vdW-DF predicts that MnCoSn [Cmcm] has a calculated band-gap energy of 0.00 eV.

DFT-r2SCAN gives intermetallic La$_2$Ni$_4$ZnAl$_3$ [P$\bar{4}$m2, no. 115] a volume of 17.5 Å³ per atom.

DFT-PBEsol predicts that Hg$_2$Cu$_4$SiGeS$_4$Se$_4$ [P1, no. 1] (-2.4% biaxial strain in the (010) plane, other dimensions held) (remark: doubtful: two programs disagree under PBEsol) has a strain energy per atom of 13.96 meV per atom.

HSE06+D3(BJ) gives Ta2MoS4Se2 [P3m1] (remark: doubtful: it includes the strain energy of another functional's geometry) an E$_f$ of -1.06 eV atom⁻¹.

GW (G0W0 from r2SCAN) predicts that Na4KI5 [R-3m] has a calculated min. direct gap of 5.919 eV.

MACE-MPA-0 (machine-learned potential) gives ferberite (WFeO$_4$) [P2/c, no. 13] (+1.5% biaxial strain in the (001) plane) a volume of 12.3 Å³ per atom. Experiment gives unstrained WFeO4 (P2/c) a volume of 11.25 Å³/atom (diffraction).

DFT-PBEsol gives intermetallic Ru$_2$Pt$_4$CoCu [C222, no. 21] a calculated band-gap energy of 0.00 eV.

MS-PBEl gives C$_7$Si$_5$ [Pm, no. 6] a density of states N(E) averaged over approximately E$_F$ ± 0.4 eV of 0.141 states/eV per atom.

DFT-PBEsol predicts that the francium zinc phosphide Fr$_4$ZnP$_2$ [R$\bar{3}$m, no. 166] has a hole effective mass (harmonic mean over directions) of 0.852 m_0, a G$_H$ of 6.93 GPa, a VRH-averaged elastic modulus E of 17.95 GPa, an elastic modulus C$_{11}$ of 25.09 GPa and an elastic modulus C$_{12}$ of 10.80 GPa.

DFT-HSE06 predicts that intermetallic NiPtAl$_2$ [P4/mmm, no. 123] (+3% shear strain between [100] and [001]) has a calculated band-gap energy of 0.00 eV.

DFT-PBEsol predicts that Lu$_2$AsTe [P$\bar{6}$m2, no. 187] has a density of states N(E) averaged over approximately E$_F$ ± 0.4 eV of 0.391 states/eV per atom, a maximum zone-centre phonon frequency ω$_{max}$ of the modelled cell of 196.4 1/cm and an energy relative to the P63/mmc ordering of 109.9 meV per atom.

CHGNet 0.3.0 (machine-learned potential) gives NpBr4 [I41/amd] a volume of 33.5 Å³ per atom.